Calculated properties

formula & symmetry & case & functional & IP [eV] & experiment \\
\hline
MgBi2O6 & P42/mnm & (100) surface, 9.7 Å film & LAK & 8.2 & - \\
greenockite (cadmium(II) sulfide) & - & (10-10) surface, 7.1 Å thick layer & DFT (r2SCAN) & 6.2 & CdS (P63mc): ionisation energy = 7.26 eV (photoemission) \\
CaBaS2 & R-3m & (11-20) surface, 8.5 Å film & DFT (PBEsol) & 4.2 & - \\
zinc-blende gallium(III) phosphide & F-43m, no. 216 & (110) surface, 3.8 Å thick layer & DFT (r2SCAN) & 5.8 & ionisation energy = 6.01 eV ((110) face) \\